{"formula": "Cs2FCl", "sg": "R-3m, #166", "xc": "DFT (PBE)", "isotropic shear modulus μ (Hill approximation) [GPa]": 6.98, "VRH Young's modulus [GPa]": 18.22, "elastic stiffness c11 [GPa]": 22.63, "elastic stiffness c12 [GPa]": 11.43, "elastic stiffness c13 [GPa]": 11.88}
{"formula": "CSi3", "sg": "P3m1, #156", "xc": "GFN1-xTB (tight binding)", "isotropic shear modulus μ (Hill approximation) [GPa]": 63.36, "VRH Young's modulus [GPa]": 160.7, "elastic stiffness c11 [GPa]": 192.6, "elastic stiffness c12 [GPa]": 61.09, "elastic stiffness c13 [GPa]": 66.67, "elastic stiffness c33 [GPa]": 282.1}
{"formula": "Cu5S4Se", "sg": "R3m", "xc": "PET-MAD-S 1.6 (machine-learned potential)", "isotropic shear modulus μ (Hill approximation) [GPa]": 21.15, "VRH Young's modulus [GPa]": 58.83, "elastic stiffness c11 [GPa]": 116.3, "elastic stiffness c12 [GPa]": 76.35, "elastic stiffness c13 [GPa]": 72.84, "elastic stiffness c33 [GPa]": 135.2}
{"formula": "Hg2ZnTe3", "sg": "I-4m2", "xc": "DFT (PBEsol)", "remark": "doubtful", "isotropic shear modulus μ (Hill approximation) [GPa]": 15.97, "VRH Young's modulus [GPa]": 42.80, "elastic stiffness c11 [GPa]": 68.91, "elastic stiffness c12 [GPa]": 26.66, "elastic stiffness c13 [GPa]": 37.91, "elastic stiffness c33 [GPa]": 57.70}
{"formula": "Sn2SSe", "sg": "P4/mmm, #123", "xc": "PW91", "isotropic shear modulus μ (Hill approximation) [GPa]": 31.43, "VRH Young's modulus [GPa]": 78.54, "elastic stiffness c11 [GPa]": 90.12, "elastic stiffness c12 [GPa]": 50.44, "elastic stiffness c13 [GPa]": 15.07, "elastic stiffness c33 [GPa]": 129.2}
{"formula": "In2GaSbAs2", "sg": "Imm2, #44", "xc": "DFT (PBEsol)", "remark": "doubtful", "isotropic shear modulus μ (Hill approximation) [GPa]": 27.37, "VRH Young's modulus [GPa]": 70.33, "isotropic Poisson ratio (VRH)": 0.285, "estimated Vickers hardness (empirical correlation) [GPa]": 4.134, "longitudinal wave velocity of the polycrystalline aggregate [km/s]": 4.034, "vt (polycrystal) [km/s]": 2.213}
{"formula": "K4Bi3", "sg": "Cmcm", "xc": "PET-OMat-S (machine-learned potential)", "isotropic shear modulus μ (Hill approximation) [GPa]": 7.40, "VRH Young's modulus [GPa]": 18.57, "isotropic Poisson ratio (VRH)": 0.254, "longitudinal wave velocity of the polycrystalline aggregate [km/s]": 2.311, "vt (polycrystal) [km/s]": 1.327, "Debye temperature from elastic wave velocities [K]": 124.1}
{"formula": "RhNiAl2", "sg": "P4/mmm", "xc": "MACE-MPA-0 (machine-learned potential)", "isotropic shear modulus μ (Hill approximation) [GPa]": 86.67, "VRH Young's modulus [GPa]": 224.4, "elastic stiffness c11 [GPa]": 263.8, "elastic stiffness c12 [GPa]": 142.8, "elastic stiffness c13 [GPa]": 140.1, "elastic stiffness c33 [GPa]": 265.1}
{"formula": "GaB2N2P", "sg": "P3m1, #156", "case": "lattice fixed to that of AlB2N2P", "xc": "MACE-MPA-0 (machine-learned potential)", "isotropic shear modulus μ (Hill approximation) [GPa]": 92.68, "VRH Young's modulus [GPa]": 244.0, "elastic stiffness c11 [GPa]": 332.8, "elastic stiffness c12 [GPa]": 160.6, "elastic stiffness c13 [GPa]": 138.2, "elastic stiffness c33 [GPa]": 466.1}
{"formula": "MoP", "sg": "I41md, #109", "xc": "PET-OMat-S (machine-learned potential)", "isotropic shear modulus μ (Hill approximation) [GPa]": 112.7, "VRH Young's modulus [GPa]": 286.8, "elastic stiffness c11 [GPa]": 369.9, "elastic stiffness c12 [GPa]": 158.0, "elastic stiffness c13 [GPa]": 134.1, "elastic stiffness c33 [GPa]": 312.1}
{"formula": "zinc-blende CuCl", "sg": "F-43m", "xc": "PET-OMat-S (machine-learned potential)", "isotropic shear modulus μ (Hill approximation) [GPa]": 10.09, "VRH Young's modulus [GPa]": 28.44, "elastic stiffness c11 [GPa]": 59.35, "elastic stiffness c12 [GPa]": 48.30, "elastic stiffness c44 [GPa]": 15.10, "isotropic Poisson ratio (VRH)": 0.409, "experiment": "shear modulus 8.9 GPa, Young's modulus 24.8 GPa, C11 45.4 GPa (cubic, single crystal, 298 K), C12 36.3 GPa (cubic, single crystal, 298 K), C44 13.6 GPa (single crystal, 300 K), Poisson's ratio 0.396 (zincblende, Hill average from single-crystal stiffnesses, ultrasonic pulse)"}
{"formula": "rock-salt AgBr", "case": "initial space group P21/m", "xc": "r2SCAN meta-GGA", "isotropic shear modulus μ (Hill approximation) [GPa]": 10.09, "VRH Young's modulus [GPa]": 28.18, "elastic stiffness c11 [GPa]": 66.22, "elastic stiffness c12 [GPa]": 35.00, "elastic stiffness c44 [GPa]": 7.46, "ΔE relative to the B1 phase [meV/atom]": 0.03, "experiment": "shear modulus 8.8 GPa, Young's modulus 25.3 GPa, C11 56.1 GPa (NaCl type, single crystal, 300 K, adiabatic), C12 32.8 GPa (cubic, single crystal, 298 K), C44 7.24 GPa (NaCl type, single crystal, 300 K, adiabatic)"}
{"formula": "Sc2YAlO6", "sg": "P-6m2", "xc": "SevenNet-l3i5+D3(BJ) (machine-learned potential)", "isotropic shear modulus μ (Hill approximation) [GPa]": 52.76, "VRH Young's modulus [GPa]": 143.1, "elastic stiffness c11 [GPa]": 249.5, "elastic stiffness c12 [GPa]": 181.7, "elastic stiffness c13 [GPa]": 103.3, "elastic stiffness c33 [GPa]": 232.1}
{"formula": "WMo3S8", "sg": "Cm, #8", "xc": "r2SCAN+D3(BJ)-ATM", "isotropic shear modulus μ (Hill approximation) [GPa]": 38.02, "VRH Young's modulus [GPa]": 92.84, "isotropic Poisson ratio (VRH)": 0.221}
{"formula": "MoSeO4", "sg": "Cmmm, #65", "xc": "PET-OMat-S (machine-learned potential)", "remark": "not the ground state", "isotropic shear modulus μ (Hill approximation) [GPa]": 62.88, "VRH Young's modulus [GPa]": 168.6, "isotropic Poisson ratio (VRH)": 0.340, "longitudinal wave velocity of the polycrystalline aggregate [km/s]": 6.862, "vt (polycrystal) [km/s]": 3.376, "Debye temperature from elastic wave velocities [K]": 493.1}
{"formula": "Sc3BSn", "sg": "Pm-3m", "xc": "PET-OMat-S (machine-learned potential)", "isotropic shear modulus μ (Hill approximation) [GPa]": 68.84, "VRH Young's modulus [GPa]": 164.0, "elastic stiffness c11 [GPa]": 199.0, "elastic stiffness c12 [GPa]": 33.18, "elastic stiffness c44 [GPa]": 60.80, "isotropic Poisson ratio (VRH)": 0.191}
{"formula": "ScGaN2", "sg": "P4/mmm, #123", "case": "lattice fixed to that of ScInN2", "xc": "DFT (PBE)", "isotropic shear modulus μ (Hill approximation) [GPa]": 75.27, "VRH Young's modulus [GPa]": 179.2, "elastic stiffness c11 [GPa]": 250.6, "elastic stiffness c12 [GPa]": -32.29, "elastic stiffness c13 [GPa]": 75.70, "elastic stiffness c33 [GPa]": 129.2}
{"formula": "Pb3Ge7", "sg": "Cm", "xc": "PET-MAD-S 1.6 (machine-learned potential)", "isotropic shear modulus μ (Hill approximation) [GPa]": 23.18, "VRH Young's modulus [GPa]": 59.98, "isotropic Poisson ratio (VRH)": 0.294, "longitudinal wave velocity of the polycrystalline aggregate [km/s]": 3.444, "vt (polycrystal) [km/s]": 1.862, "Debye temperature from elastic wave velocities [K]": 203.6}
{"formula": "Al4P3As", "sg": "Cm", "xc": "GFN1-xTB (tight binding)", "isotropic shear modulus μ (Hill approximation) [GPa]": 35.76, "VRH Young's modulus [GPa]": 91.61}
{"formula": "Ta3Nb3C2B4", "sg": "P-3m1, #164", "xc": "MACE-MPA-0 (machine-learned potential)", "isotropic shear modulus μ (Hill approximation) [GPa]": 188.5, "VRH Young's modulus [GPa]": 469.8, "elastic stiffness c11 [GPa]": 541.2, "elastic stiffness c12 [GPa]": 174.0, "elastic stiffness c13 [GPa]": 205.8, "elastic stiffness c33 [GPa]": 525.3}
{"formula": "Cs2PdC2", "sg": "P-3m1, #164", "xc": "r2SCAN+D3(BJ)-ATM", "isotropic shear modulus μ (Hill approximation) [GPa]": 12.66, "VRH Young's modulus [GPa]": 33.65, "elastic stiffness c11 [GPa]": 34.87, "elastic stiffness c12 [GPa]": 19.02, "elastic stiffness c13 [GPa]": 10.44}
{"formula": "GeSSe", "sg": "P3m1", "xc": "DFT-LDA", "isotropic shear modulus μ (Hill approximation) [GPa]": 16.25, "VRH Young's modulus [GPa]": 42.97, "elastic stiffness c11 [GPa]": 100.5, "elastic stiffness c12 [GPa]": 54.73, "elastic stiffness c13 [GPa]": 25.71, "elastic stiffness c33 [GPa]": 31.85}
{"formula": "Ag3Cu3Sn2", "sg": "Pm, #6", "xc": "PET-OMat-S (machine-learned potential)", "isotropic shear modulus μ (Hill approximation) [GPa]": 23.55, "VRH Young's modulus [GPa]": 64.58}
{"formula": "Ge2Si", "sg": "Imm2", "xc": "PET-OMAD-S (machine-learned potential)", "isotropic shear modulus μ (Hill approximation) [GPa]": 43.22, "VRH Young's modulus [GPa]": 107.8}